Calculated properties

At the PET-OMAD-S (machine-learned potential) level, ScTaB₄ in Pmmm (-1.5% biaxial strain in the (001) plane, other dimensions held) shows an E(ε) − E(0) of 7.757 meV per atom and an avg. in-plane stress (+ = tension) of -9.479 GPa.

According to HSE06@PBE, MgSiO3 in Imm2 (started as Imm2) has a calculated bandgap energy of 6.55 eV. In the lab, MgSiO3 (enstatite, Pbca) shows a band gap of 8.8 eV (300 K, normal-incidence specular reflectance).

At the GFN1-xTB (tight binding) level, Mo₃ReS₈ in Pmm2 (remark: doubtful: it relaxed to a cell whose proportions differ from the given one's by over 8%) shows a minimum optical phonon frequency ω_min at the Γ point (imaginary modes negative) of 18.11 cm-1.

According to CHGNet 0.3.0 (machine-learned potential), Cs₂Cu₂TiSe₄ in P4₂/mcm (at 1.5 GPa) has a cell volume per atom of 26.7 Å³/atom. When Cs2Cu2TiSe4 (P42/mcm) at ambient pressure is measured, the volume is 27.08 Å³/atom (153 K, diffraction).

According to DFT-r2SCAN, GaAlNAs in P-6m2 (on the lattice of GaAlNP) (remark: doubtful) has a DOS near E_F (about ±0.2 eV) of 0.059 states/eV per atom.

At the SevenNet-l3i5 (machine-learned potential) level, CoPtNi₂Al₄ in I4/mmm shows an elastic tensor component C44 of 75.72 GPa.

According to DFT-PBEsol, TiCr₃Al₂C₂ in P3m1 (+3% uniaxial strain along [11-20]) has a cell volume per atom of 11.6 Å³/atom.

According to r2SCAN0, cubic double perovskite Ba₂YNbO₆ has a calculated smallest direct gap of 5.497 eV. In experiments on it, the band gap is 3.8 eV (powder, diffuse reflectance).

According to DFT-PBEsol, Cu₈O₃S in P-42m (+2% uniaxial strain along [110], other dimensions held) has an electron effective mass m* of 0.48 m_0.

According to DFT-PBE, TlGaSe2 in I222 has a formation energy of -0.34 eV atom⁻¹.

According to DFT-PBEsol, Co₂NiAgAl₄ in Pmmm has a calculated bandgap energy of 0.00 eV.

According to PET-OMat-S (machine-learned potential), VHI in P6₃/mmc (at 8 GPa) has a cell volume per atom of 20.1 Å³/atom.